Calculated properties

We ran r2SCAN+rVV10 with independent particles and G0W0's gap, at long wavelengths on CaLa2GeCl4 (R-3m) and found that its Δn(ω→0) in the IPA is 0.706 and its index of refraction n(λ → ∞) at the independent-particle level is 2.90.
When Y3Si2 (P4/mbm) is calculated with DFT (PBE), the cell volume per atom is 23.8 Å3/atom.
When Ag2PbBr4 (I4/mmm) is calculated with r2SCAN meta-GGA, the ρ is 6.03 g/cm^3 and the E_hull (compound itself excluded from the hull) is 39 meV/atom.
We ran HSE06 hybrid DFT on CaGeP2S6 (Pc) and found that its theoretical smallest direct band-gap energy E_g,dir is 3.13 eV.
We ran DFT-LDA on cesium fluoborate (F-43m) and found that its net spin moment is 0.00 μB per atom.
When iridium tribromide (C2/m) is calculated with derived from perturbation theory for the dielectric response (r2SCAN), the n_γ − n_β is 0.001.
When quartz-type aluminum orthoarsenate is calculated with r2SCAN meta-GGA, the cell volume per atom is 13.7 Å3/atom. Measurements on it find a volume of 13.66 Å³/atom (diffraction).
When Ti2RhBe3 (R-3m) is calculated with a learned potential, which relaxed it where DFT didn't, the MLFF-relaxed volume is 11.94 Å3/atom, the MLFF formation energy at the MLFF-optimized geometry is -0.365 eV atom⁻¹ and the energy above the hull after geometry optimization with a machine-learning force field alone is 84 meV/atom.
When KLaGeSe4 (P21) is calculated with r2SCAN meta-GGA, the cell volume per atom is 30.5 Å3/atom.
When Li2PbSiS4 (I-42m) is calculated with r2SCAN meta-GGA, the formation energy from the elements is -1.09 eV atom⁻¹.
When K4OBr2 (C2/m) is calculated with vdW-DF-cx, the formation energy from the elements is -1.50 eV atom⁻¹.
When Rb2PdO2 (Immm) is calculated with r2SCAN meta-GGA, the cell volume per atom is 19.0 Å3/atom.
We ran DFT (PBEsol) on plumbous fluoride (P6_3mc) and found that its cell volume per atom is 16.9 Å3/atom. Experimentally, PbF2 (Fm-3m) has a volume of 18.02 Å³/atom (diffraction).
We ran perturbation theory (r2SCAN) on CdZnGeS4 (I-4) and found that its ion-clamped dielectric constant passed to AMSET is 5.6.
We ran r2SCAN+D4 on Ac2GeTe7 (Cmm2) and found that its cell volume per atom is 33.5 Å3/atom.
When Cs2VSbO6 (P2_1/m) (temperature: 300) is calculated with r2SCAN meta-GGA, the Γ_4ph/Γ_total of heat-carrying phonons at 300 K (r2SCAN, BTE) is 25 % and the r2SCAN BTE mean free path Λ_50 at 50% thermal conductivity accumulation at 300 K is 3.5 nm.
When SnICl (Pnma) is calculated with rev-vdW-DF2, the cell volume per atom is 31.3 Å3/atom.
When Y3GePo2 (P-3m1) is calculated with r2SCAN meta-GGA, the ρ(300 K) is 38.0 micro-ohm cm.
When tetragonal samarium oxide fluoride is calculated with r2SCAN meta-GGA, the cell volume per atom is 14.4 Å3/atom.
We ran DFT (PBEsol) on Sc2InC MAX phase and found that its net spin moment is 0.00 μB per atom.
We ran HSE06 hybrid DFT on GeSbAsO6 (P312) and found that its cell volume per atom is 11.4 Å3/atom.
We ran r2SCAN+rVV10 on KSrSb (Pnma) and found that its ρ is 3.51 g/cm^3 and its cohesive energy is 2.87 eV atom⁻¹.
When Zr2Pt (I4/mmm) is calculated with DFT (PBEsol), the ρ_ph(300 K) along the most conductive axis is 16.34 micro-ohm cm, the ratio of the resistivity along the least conductive direction to that along the most conductive is 1.02, the resistivity due to phonon scattering at 77 K, calculated with Ziman's formula is 3.29 micro-ohm cm, the relative temperature coefficient of the electron-phonon resistivity, d(ln ρ)/dT, at 300 K is 0.348 % per K, the electron mean free time in the Drude model at 300 K is 11.7 fs and the plasma frequency (PBEsol) is 5.04 eV.
We ran Boltzmann equation in r2SCAN on LaGe2O5F (Cm) (temperature: 300, grain: 20) and found that its directionally averaged lattice thermal conductivity κ_L at 300 K from the r2SCAN phonon BTE is 3.03 W/(m K), its lowest directional κ_L at 300 K (r2SCAN, phonon BTE) is 2.47 W/(m K), its ratio of largest to smallest principal lattice thermal conductivity at 300 K from the phonon Boltzmann equation at the r²SCAN level is 1.52, its r2SCAN BTE mode-averaged phonon linewidth normalized by frequency at 300 K is 4.5 %, its off-diagonal fraction κ_OD/κ_L at 300 K (BTE, r2SCAN) is 15 % and its r2SCAN lattice thermal conductivity at 300 K for a grain size of 20 nm is 1.9 W/(m K).